Co3NiTe4O4 (space group No. 107) by DFT-PBEsol (remark: doubtful: the cell and its end members may not have kept one structure) → alloy formation enthalpy from the P4/nmm parent compounds NiTeO and CoTeO -70.25 meV per atom
LaAuO (space group No. 129) by DFT (LDA) → GH 24.94 GPa, modulus of elasticity (Hill average) 68.59 GPa, elastic constant C11 137.5 GPa, elastic constant C12 66.03 GPa, elastic constant C13 70.62 GPa, elastic constant C33 134.9 GPa
KRb3BrCl3F4 (space group No. 38) by DFT-r2SCAN → conduction-band effective mass 1.58 mₑ
Zr2Ru3In (space group P4/mmm) by DFT-r2SCAN → average volume per atom 17 Å³ per atom
TiMo7 (space group No. 123) by DFT (LDA) → N(E) within ~0.2 eV of EF 0.524 states/eV per atom
CsPbIrH6 (space group No. 156) by rSCAN (remark: doubtful: it includes the strain energy of another functional's geometry) → formation energy per atom -0.2 eV per atom
dolomite-type BaB2SnO6, -1.5% (0001) biaxial strain, out-of-plane dimension fixed by DFT-r2SCAN → E(ε) − E(0) 5.946 meV per atom, mean in-plane stress (negative in compression) -5.066 GPa
SrN6 (space group No. 70), under an applied pressure of 2.5 GPa by PET-MAD-S 1.6 (machine-learned potential) → average volume per atom 14 Å³ per atom
LiAgMgSiSe3Te (space group No. 1) by DFT-PBEsol → ε(0) 9
GeSiO4 (space group No. 109) by DFT-r2SCAN → lattice parameter a 6.081 angstrom, c 5.544 angstrom, mass density 5.336 g/cm^3, mean nearest-neighbor separation 1.783 angstrom, d_min(O–first shell) 1.760 angstrom, distance from O to its farthest first-shell neighbor 1.875 angstrom
Sc2In2Se5S (space group No. 8), constrained to the Y2In2Se5S lattice by r²SCAN+D3(BJ) → lowest zone-center optical phonon frequency (negative if imaginary) 32.14 cm-1
MgZrPdAg (space group No. 216) by DFT-HSE06 → lowest zone-center optical phonon frequency (negative if imaginary) 71.24 cm-1
chalcopyrite MgSiP2 (space group I-42d), +3% uniaxial strain along [100], other dimensions held by DFT-r2SCAN → calculated lowest direct bandgap 1.620 eV; vs experiment: unstrained MgSiP2 (chalcopyrite, I-42d): band gap 2.34 eV (UV-vis-NIR transmittance)
Sc4Zr2Al2ON (space group No. 139), constrained to the Sc4Zr2In2ON lattice by DFT-PBEsol → calculated E_gap 0.0 eV
2H-vanadium(IV) sulfide by LDA (VWN) → calculated E_gap 0.0 eV
BaCaBiTaO6 (space group No. 8) by DFT-PBEsol → calculated lowest direct bandgap 2.762 eV
Cs2VI3F (space group No. 71), uniaxial strain ε = +2% along [010] by DFT-PBEsol → lowest zone-center optical phonon frequency (negative if imaginary) 25.17 cm-1
Cu2ZnGeSeSTe2 (space group Cm) by DFT-r2SCAN → mean distance d_avg of the 4 nearest atoms from the Ge site 2.492 angstrom
ScAsSe (space group No. 139) by DFT-HSE06 → formation energy per atom -1.4 eV per atom
Ga3PAsSb (space group C2221) by DFT-HSE06 → formation energy per atom -0.4 eV per atom
MgScCu4 (space group No. 216), uniaxial strain ε = +2% along [111] by DFT-PBEsol (remark: without LO-TO splitting) → highest Γ-point phonon frequency 304 cm-1
TaPt8 (space group No. 139), uniaxial strain ε = +1.6% along [100] by HSE12 → average volume per atom 15 Å³ per atom
double perovskite Sr2AlTaO6 (space group Fm-3m), -1.2% uniaxial strain along [001] by PET-OMat-S (machine-learned potential) → average volume per atom 12 Å³ per atom
In5GaTe4 (space group No. 12) by MACE-MPA-0 (machine-learned potential) → formation energy per atom -0.3 eV per atom
Ga3Al3P5As (space group P3m1) by PET-MAD-S 1.6 (machine-learned potential) → GH 47.34 GPa, modulus of elasticity (Hill average) 118.2 GPa, elastic constant C11 146.9 GPa, elastic constant C12 51.10 GPa, elastic constant C13 33.48 GPa, elastic constant C33 173.2 GPa
TaNb2W2Mo (space group Amm2) by PET-OMAD-S (machine-learned potential) → bulk modulus B0 215 GPa
MgCdGe2As4 (space group No. 82) by PET-OMat-S (machine-learned potential) → bulk modulus B0 50 GPa
SiSSe (space group No. 65), under an applied pressure of 8 GPa by r²SCANh → calculated E_gap 2.1 eV
WSi5C6 (space group No. 156) by MS-B86bl → formation energy per atom 0.0 eV per atom
scheelite-type yttrium vanadate by TM → average volume per atom 12 Å³ per atom; vs experiment: YVO4 (I41/amd): volume 13.28 Å³/atom (diffraction)
wolframite-type magnesium molybdate, -3.6% (001) biaxial strain by DFT-PBEsol → ε(0) 16; vs experiment: unstrained MgMoO4 (C2/m): static permittivity 7.07 (ceramic, microwave frequency)
CoMn (space group No. 221) by DFT-HSE06 → N(E) within ~0.2 eV of EF 0.868 states/eV per atom, spin polarisation in the vicinity of the Fermi level -68.88 %, largest local spin magnetic moment μ_spin 3.992 μB